Calculations on the Co-Ag compound CoAg in Fdd2 with EAM (force field) yield a Voigt–Reuss–Hill shear modulus of 42.62 GPa, an E_Hill of 116.2 GPa, a highest Γ-point phonon frequency of the simulation cell of 240.2 1/cm, an E − E(P-6m2 ordering) of -16.75 meV/atom, a Voigt-Reuss-Hill Poisson ratio ν_VRH of 0.363 and a longitudinal sound speed in the polycrystalline material of 4.526 km/s.
Calculations on the gallium aluminum nitride GaAl3N4 in C2/m with DFT (PBEsol) yield an effective mass of electrons of 0.29 m₀.
With DFT (PBEsol), we obtain for beta-tin nitride a mass per unit volume of 5.897 g/cm^3, an average nearest-neighbor distance ⟨dNN⟩ of 2.030 Å, a cell parameter a of 8.832 Å, a unit cell dimension c of 3.436 Å and a shortest interatomic distance involving Sn of 2.025 Å. As measured, Sn3N4 (γ, spinel, Fd-3m) has a density of 7.42 g/cm³.
Calculations on a freestanding sheet of In6Se5S with MS2 yield an ionisation energy of 6.15 eV.
With DFT-LDA, we obtain for Ge2In2STe4 in Cm (at 4 GPa) an average DOS within approximately ±0.2 eV of the Fermi level of 0.325 states/eV per atom.
With DFT (PBEsol), we obtain for the W-Ni compound W2Ni in Fm-3m a V/N of 15.5 Å³/atom.
With DFT (PBE), we obtain for the indium gallium aluminum oxide InGaAl2O6 in R3 (ε_biax = +1.2% in the (0001) plane) an effective mass of electrons of 0.28 m₀.
With DFT (PBE), we obtain for the V-Ni-Ga compound VNi12Ga3 in P4/mmm a V/N of 11.3 Å³/atom.
With r2SCAN meta-GGA, we obtain for Ge2Si in I-4m2 (ε_biax = -1% in the (001) plane) a lowest zone-centre optic mode frequency (negative when imaginary) of 87.60 1/cm.
Calculations on palladium diselenide in Pa-3 (uniaxial strain ∥ [001]: -1.2%) with rev-vdW-DF2 yield a mass per unit volume of 7.289 g/cm^3, an average nearest-neighbor distance ⟨dNN⟩ of 2.503 Å, a smallest first-neighbour distance of palladium of 2.581 Å, a maximum first-shell bond length around palladium of 2.616 Å and an average lateral strain of 0.505 %. Experiment gives unstrained PdSe2 (distorted pyrite-type orthorhombic, Pbca) a density of 6.77 g/cm³.
Calculations on the yttrium phosphide YP2 in P6/mmm with r2SCAN meta-GGA yield a mass per unit volume of 4.476 g/cm^3, an average nearest-neighbor distance ⟨dNN⟩ of 2.611 Å, a cell parameter a of 4.149 Å, a unit cell dimension c of 3.755 Å and an average of the 3 shortest interatomic distances from the P site of 2.395 Å.
Calculations on Rb3Cl2Br in P-6m2 (uniaxial strain ∥ [0001]: +2.4%) with DFT (PBE) yield a V/N of 39.8 Å³/atom.
With DFT (PBE), we obtain for rock-salt titanium nitride (+2% axial strain along [001] at fixed cross-section) (remark: without LO-TO splitting) a top zone-centre optical mode of 503 1/cm.
With DFT (PBEsol), we obtain for m-hafnium oxide an effective mass of electrons of 1.25 m₀.
Calculations on PbSnSeTe in R3m (at 3 GPa) with DFT (PBEsol) yield a cell parameter a of 4.305 Å, a unit cell dimension c of 21.04 Å, a mass per unit volume of 7.856 g/cm^3, an average nearest-neighbor distance ⟨dNN⟩ of 2.991 Å, a smallest first-neighbour distance of lead of 3.018 Å and a maximum first-shell bond length around lead of 3.142 Å.
Calculations on AuCuAl2 in P-3m1 with DFT (PBEsol) (remark: without LO-TO splitting) yield a top zone-centre optical mode of 271 1/cm.
Calculations on a sheet of In3Ga3Se2STe3 with PBE0+D3(BJ)-ATM yield a calculated energy band gap of 1.64 eV.
With PET-OMAD-S (machine-learned potential), we obtain for NbTi3Si3Ge in Pm (+2% uniaxial strain along [100]) a V/N of 15.0 Å³/atom.
With PBE+U, we obtain for the cadmium vanadium nickel oxide Cd2V3NiO8 in P-1 a maximum local spin moment of 1.900 μ_B.
With DFT (PBEsol), we obtain for indium nitride in F-43m a V/N of 15.4 Å³/atom. Experimentally, InN (P63mc) has a volume of 15.39 Å³/atom (diffraction).
Calculations on rock-salt NaCl in Fm-3m with RPBE yield a V/N of 24.9 Å³/atom. In the lab, it shows a volume of 22.43 Å³/atom (diffraction).
Calculations on WSb in P63/mmc with DFT-LDA (remark: doubtful) yield an average DOS within approximately ±0.2 eV of the Fermi level of 0.479 states/eV per atom and a Fermi velocity averaged over the Fermi surface of 3.778 10⁵ m/s.
Calculations on PbZnSnSe4 in I-4 with r2SCAN+rVV10 yield a V/N of 30.6 Å³/atom.
Calculations on the tungsten chromium nitride W7CrN8 in P3m1 with rSCAN yield a calculated energy band gap of 0.00 eV.